ordered Ta$_{0.875}$Nb$_{0.125}$ in No. 229 | PBE | lattice constant a: 6.636 Å
SrMg$_2$FeH$_8$ in No. 164, bismuth dopant on a magnesium site, substituted fraction x = 1/6 | PBE | lattice constant a: 4.542 Å | lattice constant c: 6.739 Å | mean distance from the doped site to its nearest neighbour: 2.383 Å | change in volume per atom: 4.963 %
wolframite-type manganese tungsten oxide, molybdenum dopant on a tungsten site, substituted fraction x = 1/4 | PBEsol | lattice constant a: 4.718 Å | lattice constant b: 5.699 Å | lattice constant c: 4.972 Å | mean distance from the doped site to its 6 nearest neighbours: 1.958 Å | change in volume per atom: -0.751 %
VPtSi in No. 216, aluminum dopant on a silicon site, 25% Al-doped | PBEsol | lattice constant a: 5.773 Å | mean distance from the doped site to its 4 nearest neighbours: 2.534 Å | change in volume per atom: 0.714 %
Fe$_3$Co$_2$Al in No. 123 | PBEsol | lattice constant a: 2.782 Å | lattice constant c: 8.696 Å
nickel ditelluride (NiTe$_2$) in No. 12 | PBE+D3(BJ) | lattice constant a: 6.657 Å | lattice constant b: 3.842 Å | lattice constant c: 5.103 Å | density: 7.987 g/cm³ | mean distance to the nearest neighbour: 2.575 Å | mean distance from Ni to its 6 nearest neighbours: 2.576 Å; vs experiment: NiTe2 (CdI2 type, P-3m1): density 7.74 g/cm³ (X-ray density, X-ray powder diffraction)
CdInAlO$_4$ in No. 74 | r2SCAN | lattice constant a: 6.009 Å | lattice constant b: 6.370 Å | lattice constant c: 8.888 Å
InGaAlSb$_3$ in No. 44 | PBEsol | lattice constant a: 4.438 Å | lattice constant b: 4.445 Å | lattice constant c: 18.71 Å | density: 5.189 g/cm³ | mean distance to the nearest neighbour: 2.692 Å | shortest distance between two atoms: 2.666 Å
NbRu3O8 in Cmmm | PBE | lattice constant a: 6.684 Å | lattice constant b: 6.786 Å | lattice constant c: 5.820 Å
ZrGeO4 in F222, P substituting for O (5-fold site), under +1.5% of biaxial strain in the (110) plane (on the ordered crystal's own axes), 25% P | LDA | lattice constant a: 5.765 Å | lattice constant b: 5.443 Å | lattice constant c: 10.35 Å | mean distance from the doped site to its 5 nearest neighbours: 2.596 Å | change in volume per atom: 9.691 %
WMo$_2$Re$_2$S$_{10}$ in No. 8 | PBE+D3(BJ) | lattice constant a: 12.14 Å | lattice constant b: 3.101 Å | lattice constant c: 14.31 Å | density: 6.825 g/cm³ | mean distance to the nearest neighbour: 2.380 Å | β of the conventional cell: 105.3 °
ordered WSe$_{1.5}$S$_{0.5}$ in No. 8 | PBE+D3(BJ) | lattice constant a: 25.90 Å | lattice constant b: 3.246 Å | lattice constant c: 5.617 Å | density: 9.170 g/cm³ | mean distance to the nearest neighbour: 2.470 Å | β of the conventional cell: 102.4 °
Ta$_3$Ga$_2$, slab model of the (100) surface, ≈10-Å-thick layer | PBEsol | lattice constant a: 3.480 Å | lattice constant b: 6.856 Å | mean distance to the nearest neighbour: 2.597 Å | height between the outermost atoms: 9.114 Å
VW$_2$NbS$_8$ in No. 156 | PBE+D3(BJ) | lattice constant a: 3.187 Å | lattice constant c: 23.84 Å
ordered Hf$_{0.5}$Zr$_{0.5}$H$_2$ in No. 74, niobium dopant on a zirconium site (site 2 of 2), substituted fraction x = 1/4 | r2SCAN | lattice constant a: 6.443 Å | lattice constant b: 10.08 Å | lattice constant c: 6.460 Å | mean distance from the doped site to its 8 nearest neighbours: 2.001 Å | change in volume per atom: -1.824 %
WRuO$_4$ in No. 65 | PBEsol | lattice constant a: 6.771 Å | lattice constant b: 6.850 Å | lattice constant c: 2.779 Å | density: 8.991 g/cm³ | mean distance to the nearest neighbour: 1.959 Å | shortest distance between two atoms: 1.928 Å
HfTi$_2$NbN$_4$ in No. 12, zirconium dopant on a hafnium site, 16.7% Zr-doped | r2SCAN | lattice constant a: 10.21 Å | lattice constant b: 3.068 Å | lattice constant c: 5.389 Å | mean distance from the doped site to its 6 nearest neighbours: 2.234 Å | change in volume per atom: 0.140 %
MgLaTl in No. 189 | PBE | lattice constant a: 7.873 Å | lattice constant c: 4.860 Å | density: 7.019 g/cm³ | mean distance to the nearest neighbour: 3.154 Å | mean distance from Tl to its 9 nearest neighbours: 3.237 Å; vs experiment: a = 7.813, c = 4.778 Å (diffraction)
trimagnesium diphosphide (Mg$_3$P$_2$) in No. 164 | PBEsol | lattice constant a: 4.136 Å | lattice constant c: 6.482 Å | density: 2.332 g/cm³ | mean distance to the nearest neighbour: 2.579 Å | shortest distance between two atoms: 2.518 Å; vs experiment: Mg3P2 (anti-Mn2O3 type, Ia-3): density 2.06 g/cm³ (298 K)
Zr6CN3 in R3, O substituting for N (site 1 of 3), 1 in 9 | PBE | lattice constant a: 5.684 Å | lattice constant c: 15.83 Å | mean distance from the doped site to its 6 nearest neighbours: 2.327 Å | change in volume per atom: -0.001 %
C54 titanium disilicide in No. 70, hafnium dopant on a titanium site, substituted fraction x = 1/12 | PBEsol | lattice constant a: 4.782 Å | lattice constant b: 8.211 Å | lattice constant c: 8.533 Å | mean distance from the doped site to its 10 nearest neighbours: 2.714 Å | change in volume per atom: 1.259 %
trigermanium tetranitride (Ge$_3$N$_4$) in No. 159, oxygen dopant on a nitrogen site (site 2 of 4), substituted fraction x = 1/16 | PBE | lattice constant a: 8.407 Å | lattice constant c: 6.029 Å | mean distance from the doped site to its 3 nearest neighbours: 1.950 Å | change in volume per atom: 1.941 %
chromatite (calcium chromate(VI)) | r2SCAN | lattice constant a: 7.260 Å | lattice constant c: 6.279 Å | density: 3.133 g/cm³ | mean distance to the nearest neighbour: 1.776 Å | mean distance from Cr to its 4 nearest neighbours: 1.654 Å; vs experiment: a = 7.242, c = 6.29 Å (chromatite), density 3.14 g/cm³ (chromatite)
ordered InAs$_{0.75}$P$_{0.25}$ in No. 215, selenium dopant on a phosphorus site, substituted fraction x = 1/4 | PBE | lattice constant a: 6.168 Å | mean distance from the doped site to its 4 nearest neighbours: 2.804 Å | change in volume per atom: 1.672 %
GaAl4As5 in Cm | PBEsol | lattice constant a: 6.961 Å | lattice constant b: 20.10 Å | lattice constant c: 4.020 Å
ordered GaAs$_{0.5}$Sb$_{0.5}$ in No. 8 | r2SCAN | lattice constant a: 7.235 Å | lattice constant b: 4.180 Å | lattice constant c: 13.86 Å | density: 5.410 g/cm³ | mean distance to the nearest neighbour: 2.519 Å | mean distance from Ga to its 4 nearest neighbours: 2.560 Å
ordered PtGe$_{0.125}$Si$_{0.875}$ in No. 6, arsenic dopant on a silicon site (site 2 of 7), 14.3% As-doped | PBEsol | lattice constant a: 5.948 Å | lattice constant b: 3.618 Å | lattice constant c: 11.42 Å | mean distance from the doped site to its 8 nearest neighbours: 2.726 Å | change in volume per atom: 2.025 %
PbZrBr6 in P312 | r²SCAN+D3(BJ) | lattice constant a: 7.169 Å | lattice constant c: 6.301 Å | density: 4.606 g/cm³ | mean distance to the nearest neighbour: 2.686 Å | mean spacing of the layers: 6.301 Å
BaGa$_2$ in No. 129 | PBEsol | lattice constant a: 4.586 Å | lattice constant c: 7.689 Å
AgAl in No. 187 | PBEsol | lattice constant a: 2.937 Å | lattice constant c: 4.337 Å
WSSe, bromine dopant on a sulfur site in a sheet, substituted fraction x = 1/12 | PBE | lattice constant a: 3.265 Å | height between the outermost atoms: 3.520 Å | mean distance from the doped site to its 3 nearest neighbours: 2.657 Å | change in area per atom: 0.774 %
LaPd$_2$Si$_2$ in No. 139 | PBE | lattice constant a: 4.307 Å | lattice constant c: 9.977 Å | density: 7.318 g/cm³ | mean distance to the nearest neighbour: 2.624 Å | shortest distance between two atoms: 2.412 Å; vs experiment: a = 4.284, c = 9.862 Å (ThCr2Si2-type tetragonal, powder X-ray diffraction)